Calculated properties

Q: What does DFT-PBEsol give for tetragonal Ir3Ru in P4/mmm, no. 123?
A: The average volume per atom is 13.9 A^3/atom.

Task: estimate the r²SCAN+rVV10+SOC result for tetragonal AlCd2NaS4 in I-42m, no. 121.
Answer: theoretical VBM–CBM gap 2.47 eV

Task: estimate the PET-OMat-S (machine-learned potential) result for tetragonal Mo5V3 in P4/mmm, no. 123.
Answer: average volume per atom 14.8 A^3/atom

Task: estimate the PET-MAD-S 1.6 (machine-learned potential) result for GaAlBSb3 in Imm2.
Answer: G_VRH 38.36 GPa, Hill-averaged Young's modulus 95.74 GPa, Hill-averaged Poisson ratio 0.248, H_V (empirical estimate) 5.792 GPa, speed of sound (longitudinal, polycrystalline) 4.691 km s⁻¹ and transverse elastic wave velocity in the polycrystal 2.716 km s⁻¹

Q: What does DFT-HSE06 give for trigonal ordered ZnS0.25Se0.75 in P3m1, no. 156?
A: The theoretical minimum direct band gap is 2.553 eV.

Q: What does DFT-r2SCAN give for MoRuCu in I4mm?
A: The electronic DOS in a window of about ±0.2 eV centered on the Fermi energy is 0.884 states/eV per atom, the mean magnitude of the group velocity on the Fermi surface is 2.589 10⁵ m/s, the directionally averaged bare plasma frequency is 3.829 eV, the in-plane Drude plasma frequency is 3.987 eV, the ħω_p,c is 3.489 eV and the orientation-averaged ρλ product is 10.86 10⁻¹⁶ Ω m².

Task: estimate the LDA (VWN) result for hexagonal La2O3 in P-3m1, no. 164 ([1-100] axis strained uniaxially by -1%).
Answer: theoretical minimum direct band gap 3.824 eV
In experiments on La2O3 (C-form, Ia-3), the optical gap is 5.6 eV (film, onset of strong absorption, UV absorption edge).

Task: estimate the DFT-PBEsol result for hexagonal AuGa3Sr2 in P-6m2, no. 187 (remark: without LO-TO splitting).
Answer: ω_max(Γ) 199 cm-1

Task: estimate the BEEF-vdW result for tetragonal Ag3PS4 in I-42m, no. 121.
Answer: average volume per atom 22.9 A^3/atom
Experimentally, Ag3PS4 (Pmn21) has a volume of 21.32 Å³/atom (diffraction).

Task: estimate the PET-MAD-S 1.6 (machine-learned potential) result for tetragonal AgCd2Y3 in P4/mmm, no. 123.
Answer: heat of formation -0.38 eV/atom

Q: What does DFT-HSE06 give for zinc-blende CdTe in F-43m (-1% biaxial strain in the (111) plane)?
A: The theoretical VBM–CBM gap is 1.53 eV.
Experimentally, unstrained CdTe (cubic, F-43m) has a band gap of 1.45 eV.

Q: What does PET-OMat-S (machine-learned potential) give for tetragonal AuIn2Ti in P4/mmm, no. 123?
A: The wavenumber of the lowest-lying optical phonon at the Brillouin zone centre (negative if imaginary) is 49.43 cm-1.

Q: What does DFT-PBEsol give for orthorhombic As3BiPd4Zr3 in I222, no. 23?
A: The transverse elastic wave velocity in the polycrystal is 2.163 km s⁻¹ and the elastic Debye temperature θ_D is 262.9 K.

Task: estimate the DFT-r2SCAN result for rhombohedral N4Ti3 in R-3m, no. 166.
Answer: heat of formation -1.53 eV/atom

Task: estimate the DFT (LDA) result for MnAl in Pm-3m.
Answer: electronic DOS in a window of about ±0.2 eV centered on the Fermi energy 1.094 states/eV per atom, mean magnitude of the group velocity on the Fermi surface 2.678 10⁵ m/s, near-E_F spin polarization -82.54 % and largest local magnetic moment (spin contribution) 1.763 μ_B
When MnAl (τ, P4/mmm) is measured, the ordered moment is 1.94 μB (for Mn).

Task: estimate the optB88-vdW result for Ti2Rh2AsP in P-4m2.
Answer: elastic stiffness coefficient c13 136.6 GPa, elastic stiffness coefficient c33 210.9 GPa, elastic stiffness coefficient c44 70.77 GPa, Hill-averaged Poisson ratio 0.348, speed of sound (longitudinal, polycrystalline) 5.870 km s⁻¹ and transverse elastic wave velocity in the polycrystal 2.834 km s⁻¹

Task: estimate the DFT (LDA) result for orthorhombic MoP2 in Cmc21, no. 36 (remark: without LO-TO splitting).
Answer: ω_max(Γ) 541 cm-1

Task: estimate the PET-MAD-S 1.6 (machine-learned potential) result for trigonal Al6La2Pd in P-3m1, no. 164.
Answer: average volume per atom 20.8 A^3/atom

Q: What does DFT-HSE06 give for tetragonal NbSi2Ta2Zr in I4mm, no. 107?
A: The wavenumber of the lowest-lying optical phonon at the Brillouin zone centre (negative if imaginary) is 126.1 cm-1.

Q: What does DFT-HSE06 give for Y4BNS2 in P2/m?
A: The theoretical VBM–CBM gap is 0.00 eV.

Task: estimate the DFT-r2SCAN result for B20 RuGe in P213 (-0.5% uniaxial strain along [110]).
Answer: wavenumber of the lowest-lying optical phonon at the Brillouin zone centre (negative if imaginary) 120.2 cm-1

Q: What does SevenNet-0 (machine-learned potential) give for cubic MgPd2Ti in Fm-3m, no. 225?
A: The G_VRH is 12.82 GPa, the Hill-averaged Young's modulus is 37.12 GPa, the elastic stiffness coefficient c11 is 126.0 GPa, the elastic stiffness coefficient c12 is 116.3 GPa, the elastic stiffness coefficient c44 is 23.96 GPa and the Hill-averaged Poisson ratio is 0.448.

Q: What does DFT-HSE06 give for orthorhombic ordered Ta1.5Nb2.5Pt in Amm2, no. 38 (+2.4% shear deformation between [010] and [100])?
A: The theoretical VBM–CBM gap is 0.00 eV.

Q: What does BEEF-vdW give for tetragonal Ba2Pb2RhRu in P-4m2, no. 115?
A: The elastic stiffness coefficient c33 is 36.44 GPa, the elastic stiffness coefficient c44 is 8.68 GPa, the Hill-averaged Poisson ratio is 0.279, the speed of sound (longitudinal, polycrystalline) is 2.589 km s⁻¹, the transverse elastic wave velocity in the polycrystal is 1.433 km s⁻¹ and the elastic Debye temperature θ_D is 151.4 K.

Q: What does DFT-HSE06 give for tetragonal ordered AlSb0.5As0.5 in P4/mmm, no. 123 (remark: without LO-TO splitting)?
A: The ω_max(Γ) is 256 cm-1.

Task: estimate the r²SCAN+D3(BJ) result for WMo2S4Te2 in Cm.
Answer: direction-averaged hole mass m_h (harmonic mean) 0.968 m_0, G_VRH 32.57 GPa, Hill-averaged Young's modulus 80.57 GPa and Hill-averaged Poisson ratio 0.237

Q: What does PBEsol+U give for tetragonal Hf2N2O in I4/mmm, no. 139?
A: The average volume per atom is 17.0 A^3/atom.

Task: estimate the optB88-vdW result for famatinite Cu3SbS4 in I-42m.
Answer: wavenumber of the lowest-lying optical phonon at the Brillouin zone centre (negative if imaginary) 61.42 cm-1

Task: estimate the PBEsol+DMFT result for HfNbN2 in P-3m1.
Answer: theoretical VBM–CBM gap 0.00 eV

Q: What does DFT-HSE06 give for rhombohedral CdLi4N2 in R-3m, no. 166 (remark: doubtful: it includes the strain energy of another functional's geometry)?
A: The heat of formation is -0.27 eV/atom.

Task: estimate the DFT-HSE06 result for tetragonal AgCdY2 in P4/mmm, no. 123 ((001) plane strained biaxially by +2.4%).
Answer: wavenumber of the lowest-lying optical phonon at the Brillouin zone centre (negative if imaginary) 68.07 cm-1

Q: What does MVS give for trigonal C6Si5Sn in P3m1, no. 156?
A: The effective mass of electrons is 0.46 m_0.